Calculated properties

1. Co₂GeLaSi (100) in #107, 4.0 Å slab: PBE surface energy 1.49 J/m²
2. alpha-aluminum(III) oxide (0001) in #167, 4.4 Å slab: PBEsol ionization potential 5.59 eV
3. PdSeS in P21/c: PET-OMAD-S (machine-learned potential) lowest optical phonon at the zone centre (negative if imaginary) 22.43 cm⁻¹
4. H₂LiN in #5, zinc replacing lithium (Zn_Li) (4-fold site), sublattice concentration 1/8: optB88-vdW substitution energy 2.70 eV
5. Ge3N4 in I-43d, Al substituting for Ge, 1 in 12: PBE substitution energy -1.46 eV
6. LuSi2NbO8 in I-4m2, B substituting for Si (site 2 of 2), 1 in 6: PBE (remark: doubtful) net spin moment of the cell 0.000 μB, largest spin moment on one atom 0.000 μB
7. TiCo2Mn in Fm-3m, (110) surface, 4.0 Å film: LDA work function 4.57 eV
8. InN₅Sc₃Y in #44: PBE (remark: doubtful: it includes the strain energy of another functional's geometry) energy of formation -1.42 eV per atom
9. Al₃CoNiRh in #71, neutral vacant cobalt site (Va_Co) (site 1 of 2), 24-atom host supercell: PBEsol density of states within about 0.4 eV of the Fermi level 0.469 states/eV per atom, net spin moment of the cell 0.001 μB, largest spin moment on one atom 0.000 μB
10. Hf₂Se₃Te₃Zr in #156: rev-vdW-DF2 density of states within about 0.4 eV of the Fermi level 0.226 states/eV per atom
11. GaIn₂Sb₃ in #156, neutral antisite gallium on the indium sublattice (Ga_In) (site 1 of 2), 24-atom host supercell: PBE (remark: doubtful) density of states within about 0.4 eV of the Fermi level 0.069 states/eV per atom
12. Zr4CoAu in I422: PBE lattice constant a 6.672 Å, lattice constant c 5.343 Å
13. B₂C₂Y in #12, nitrogen replacing boron (N_B), sublattice concentration 1/12: MACE-MPA-0 (machine-learned potential) substitution energy 3.05 eV
14. galena (lead monosulfide) in #225, (110) slab, 6.4 Å slab: PBE mean distance to the nearest neighbour 2.919 Å, distance between the film's outermost nuclei 4.011 Å, shortest distance between two atoms 2.919 Å
15. fcc palladium, indium on a lattice site (In_Pd), sublattice concentration 1/27: LDA (VWN) density of states within about 0.4 eV of the Fermi level 1.571 states/eV per atom
16. ordered In₀.₂Al₀.₈P₀.₆As₀.₄ in #8: PET-OMat-S (machine-learned potential) shear modulus (Hill average) 40.01 GPa, Young's modulus (Hill average) 101.1 GPa, Poisson's ratio (Hill average) 0.263, Vickers hardness (empirical estimate) 6.042 GPa, longitudinal speed of sound in a polycrystal 6.061 km/s, transverse speed of sound in a polycrystal 3.438 km/s
17. AlIn₂NP₂ in #156, neutral antisite nitrogen on the phosphorus sublattice (N_P) (next to 1 Al and 3 In), 24-atom host supercell: PBEsol mean outward shift of the defect site's first shell of neighbours -0.280 Å, largest shift of a host atom 0.451 Å
18. AlCNbTi in #187, neutral vacant titanium site (Va_Ti), (0001) biaxial strain ε = +0.5%, 32-atom cell, relative to the pure elements: PET-MAD-S 1.6 (machine-learned potential) defect formation energy 4.78 eV
19. Ba2SnTiO6 in P4mm, N substituting for O (next to 2 Sn), 1 in 24: PBE theoretical widest gap near the Fermi level 1.752 eV, theoretical gap between filled and empty levels 0.000 eV
20. MgCdPb2O4 in I4mm: LDA (remark: doubtful: it includes the strain energy of another functional's geometry) energy of formation -1.49 eV per atom
21. plumbous fluoride (111) in #225, 10.2 Å slab: MACE-MPA-0 (machine-learned potential) surface energy 0.21 J/m²
22. carbon in #69, two-dimensional crystal, 2L: rev-vdW-DF2 work function 4.46 eV [experiment: C (graphene monolayer, P63/mmc): work function = 4.4 eV (monolayer, UPS)]
23. Hf3Si3N8 in Imm2: PBEsol mean electron mass 0.52 electron masses
24. CaMgAsI in Pmm2, S substituting for As, 1 in 8: LDA theoretical widest gap near the Fermi level 0.883 eV, theoretical gap between filled and empty levels 0.000 eV
25. CLaRe₂Si in #63: PBE density of states within about 0.4 eV of the Fermi level 0.542 states/eV per atom
26. Mo₂S₈SnTi in #12: PET-MAD-S 1.6 (machine-learned potential) volume 20.4 Å³ per atom
27. CaMgS₂ in #166: MACE-MPA-0 (machine-learned potential) energy of formation -1.78 eV per atom
28. wurtzite cadmium monosulfide, lithium replacing cadmium (Li_Cd), sublattice concentration 1/18: PBEsol lattice constant a 4.100 Å, lattice constant c 6.689 Å, mean distance from the doped site to its 4 nearest neighbours 2.411 Å, change in volume per atom -1.310 %
29. AgBi₂BrS₃ (010) in #11, 4.0 Å slab: PBEsol surface energy 0.25 J/m²
30. Si4Ge3C in Cm: PET-MAD-S 1.6 (machine-learned potential) energy of mixing from SiGe and SiC in the P63mc structure 307.7 meV/atom
31. alpha-beryllium dibromide: r2SCAN+D3(BJ) mean electronic relative permittivity 2.968, long-wavelength refractive index (mean over directions) 1.723
32. TiWSi4 in F222: r2SCAN density of states within about 0.4 eV of the Fermi level 0.299 states/eV per atom